Computed values

PtSi4Ti2Zr (space group Pm), biaxial ε∥ = +1.6%, (001) plane / AM05 / electronic density of states near the Fermi level (within about 0.2 eV): 0.524 states/eV per atom
ordered W0.25Mo0.75 (space group P2/m), -0.75% uniaxial deformation along [001] / PBEsol / electronic density of states near the Fermi level (within about 0.2 eV): 0.587 states/eV per atom / Fermi velocity averaged over the Fermi surface: 7.135 10⁵ m/s / E(ε) − E(0): 1.049 meV/atom / uniaxial tensile stress (negative in compression): -2.751 GPa
L12 MnPt3 (space group Pm-3m) / r2SCAN / electronic density of states near the Fermi level (within about 0.2 eV): 0.709 states/eV per atom / Fermi velocity averaged over the Fermi surface: 4.586 10⁵ m/s / degree of spin polarisation around EF: 20.85 % / GH: 95.83 GPa / aggregate Young's modulus Y (VRH): 252.2 GPa / elastic constant C11: 319.5 GPa
osmium diboride (space group Pmmn), fixed FeB2 cell / r2SCAN / electronic density of states near the Fermi level (within about 0.2 eV): 0.239 states/eV per atom
CoGa3Ge2Sc3 (space group P-62m), -1.5% uniaxial deformation along [1-100] / PBEsol / electronic density of states near the Fermi level (within about 0.2 eV): 0.304 states/eV per atom / E(ε) − E(0): 1.920 meV/atom / uniaxial tensile stress (negative in compression): -2.543 GPa
BiInPd3Sn (space group R3) / PBEsol (remark: doubtful) / electronic density of states near the Fermi level (within about 0.2 eV): 0.396 states/eV per atom
Ti3Nb2C4 (space group C2/m), -3.6% biaxial strain in the (010) plane, other dimensions held / PBEsol / electronic density of states near the Fermi level (within about 0.2 eV): 0.345 states/eV per atom / E(ε) − E(0): 62.47 meV/atom / average in-plane stress (tensile positive): -25.48 GPa
B19 AuTi martensite, under 5 GPa pressure / PBEsol / electronic density of states near the Fermi level (within about 0.2 eV): 0.941 states/eV per atom / Fermi velocity averaged over the Fermi surface: 3.302 10⁵ m/s / degree of spin polarisation around EF: 5.78 % / largest atomic spin magnetic moment: 0.381 μ_B [experiment: AuTi (orthorhombic Pmma) at ambient pressure: ordered moment 0.15 μB (for Ti, neutron diffraction)]
Ge3S4Te2 (space group P-3m1) / rev-vdW-DF2 / electronic density of states near the Fermi level (within about 0.2 eV): 0.433 states/eV per atom
MoV4 (space group R-3m) / optPBE-vdW / electronic density of states near the Fermi level (within about 0.2 eV): 1.446 states/eV per atom
IrPdPt2Si4 (space group Pm), -2.4% uniaxial deformation along [001] / LDA / electronic density of states near the Fermi level (within about 0.2 eV): 0.233 states/eV per atom
FeNi3Pt (space group Cmcm), fixed FeCoNi3 cell / PBEsol / electronic density of states near the Fermi level (within about 0.2 eV): 0.958 states/eV per atom / degree of spin polarisation around EF: -40.77 % / largest atomic spin magnetic moment: 2.702 μ_B
CoCu5Pt (space group R3m), +2.4% (0001) biaxial strain, out-of-plane dimension fixed / PBEsol / electronic density of states near the Fermi level (within about 0.2 eV): 0.559 states/eV per atom / degree of spin polarisation around EF: -37.67 % / largest atomic spin magnetic moment: 1.667 μ_B / average in-plane stress (tensile positive): 9.798 GPa
Al4MgSr (space group F-43m) / HSE12s / electronic density of states near the Fermi level (within about 0.2 eV): 0.464 states/eV per atom
Y3Sc3RhPbSi (space group P-6) / WC (remark: doubtful: the average over energy may be far from the value at the Fermi level itself, and can even change the other way) / electronic density of states near the Fermi level (within about 0.2 eV): 1.053 states/eV per atom
Au5MgSn (space group P4/mmm) / PBEsol+SOC / electronic density of states near the Fermi level (within about 0.2 eV): 0.387 states/eV per atom
AsCoPt (space group F-43m) / HSEsol / electronic density of states near the Fermi level (within about 0.2 eV): 0.423 states/eV per atom / degree of spin polarisation around EF: -8.83 % / largest atomic spin magnetic moment: 1.691 μ_B
Fe2Hf (space group Fd-3m), tetrahedral spin order / WC / electronic density of states near the Fermi level (within about 0.2 eV): 1.117 states/eV per atom / largest atomic spin magnetic moment: 1.120 μ_B / total energy with respect to the ferromagnetically initialised state: 115.2 meV per Fe atom
CdPb2SSe2 (space group I4mm) / rev-vdW-DF2 / electronic density of states near the Fermi level (within about 0.2 eV): 0.076 states/eV per atom
MgPd4Pt4 (space group I4/mmm) / SCAN / electronic density of states near the Fermi level (within about 0.2 eV): 1.074 states/eV per atom
LuNi3Si2 (space group P6/mmm), biaxial ε∥ = +0.5%, (0001) plane / rev-vdW-DF2 / electronic density of states near the Fermi level (within about 0.2 eV): 0.663 states/eV per atom
GeHgTe (space group Pmn21), fixed HgGeSe cell / LDA (remark: doubtful) / electronic density of states near the Fermi level (within about 0.2 eV): 0.412 states/eV per atom
Al2MoTi3 (space group P4/mmm) / LDA / electronic density of states near the Fermi level (within about 0.2 eV): 0.633 states/eV per atom
PtSnTe6V (space group Cm) / PBEsol / electronic density of states near the Fermi level (within about 0.2 eV): 0.658 states/eV per atom / degree of spin polarisation around EF: 24.53 % / largest atomic spin magnetic moment: 1.349 μ_B